| Compound | Symmetry | System | Theory | Remark | Result | expt. |
|---|---|---|---|---|---|---|
| Li2MnO3 | No. 71 | - | r²SCAN | - | largest site-resolved magnetic moment 2.48 μ_B; magnetization 0.00 T; ferromagnetic stabilization energy relative to the lowest competing magnetic order -50 meV per magnetic atom | Li2MnO3 (monoclinic layered honeycomb, C2/m): ordered moment 2.29 μB (single crystal, for Mn, 10 K, single-crystal neutron diffraction) |
| CaCo3O6 | No. 8 | - | r²SCAN | the magnetic order is undecided | net spin moment 0.0 μB/atom | - |
| Ag2InTaS4 | No. 121 | - | r2SCAN+rVV10 | - | E_f -0.5 eV/atom | - |
| sodium tantalate | No. 148 | - | HSE06 | - | calculated minimum direct energy gap 6.39 eV | NaTaO3 (orthorhombic perovskite, Pnma): band gap 4.0 eV |
| Na2PdS2 | No. 71 | - | HSEsol | - | calculated electronic band gap 1.6 eV | - |
| TbPd3Au4 | P-42m | - | r²SCAN | - | mass per unit volume 15.13 g cm⁻³; density of states at the Fermi energy 0.295 per eV per atom | - |
| Na2PdP2 | P21/c | - | r2SCAN+rVV10 | - | atomic volume 18 Å^3/atom | - |
| Nb2IrB2 | Cmmm | - | PBE | - | mass per unit volume 10.99 g cm⁻³; cohesive energy of the solid 7.46 eV/atom; density of states at the Fermi energy 0.47 per eV per atom | - |
| Na3AgS2 | No. 72 | - | r2SCANh | - | net spin moment 0.0 μB/atom | - |
| Y2CoAlO6 | P21/c | - | PBE | - | mass per unit volume 5.71 g cm⁻³; energy relative to the most stable decomposition products 27 meV atom⁻¹; cohesive energy of the solid 6.34 eV/atom | - |
| Pb2Cl3F | No. 42 | - | HSE06 | - | calculated minimum direct energy gap 4.37 eV; mass per unit volume 5.38 g cm⁻³ | - |
| Sr2PN3 | Cm | - | HSE06 | - | E_f -1.0 eV/atom | - |
| ZrOSe | No. 156 | - | HSE06 | - | calculated minimum direct energy gap 2.19 eV | - |
| AgFe2OF5 | No. 38 | - | r2SCAN+U | - | atomic volume 13 Å^3/atom | - |
| Ni5Pt2O10 | No. 12 | - | r2SCAN+U | - | net spin moment 0.0 μB/atom | - |
| Fe2O(AsO4) | No. 15 | - | r2SCAN+U | - | maximum altermagnetic spin splitting 0.42 eV; mean altermagnetic band splitting 0.088 eV | - |
| lithium hydroxide | No. 151 | - | optB86b-vdW | - | net spin moment 0.0 μB/atom | - |
| KMn2SbSe | No. 107 | - | r2SCAN+rVV10 | - | mass per unit volume 4.48 g cm⁻³; energy relative to the most stable decomposition products -3 meV atom⁻¹; cohesive energy of the solid 3.42 eV/atom | - |
| SrBiO2Br | No. 63 | - | PBE | - | atomic volume 22 Å^3/atom | volume 20.88 Å³/atom (diffraction) |
| Li8Sb2O9 | P-1 | ion: Li, by: vacancy, directions: 1 | r2SCAN (on a learned potential's structures, which DFT didn't relax again where its forces were small, with any size correction from that potential's own relaxations) | - | V_Li hopping barrier E_mig for the easiest percolating pathway 0.76 eV | - |
| Cs4TlIBr4 | No. 2 | - | PBE | - | atomic volume 50 Å^3/atom | - |
| HfTaCo2 | No. 225 | - | r²SCAN | - | net spin moment 0.7 μB/atom | - |
| Hf2Ni2Sn | No. 156 | - | r²SCAN | - | mass per unit volume 11.06 g cm⁻³; cohesive energy of the solid 5.42 eV/atom; density of states at the Fermi energy 0.69 per eV per atom | - |
| CsNi3O6 | No. 148 | double counting: following, kelvin: 600 | PBEsol+DMFT at 600 K, paramagnetic | - | gap in the paramagnetic DMFT spectral function 0.0 eV; DMFT quasiparticle mass enhancement m*/mb 1.5; coefficient of the T-linear electronic heat capacity per formula unit in DMFT 31.2 mJ/(mol K²); maximum persistent local magnetic moment along one axis in the paramagnetic state (DMFT) 0.5 μ_B; maximum root-mean-square z component of the instantaneous local moment in DMFT 1.26 μ_B | - |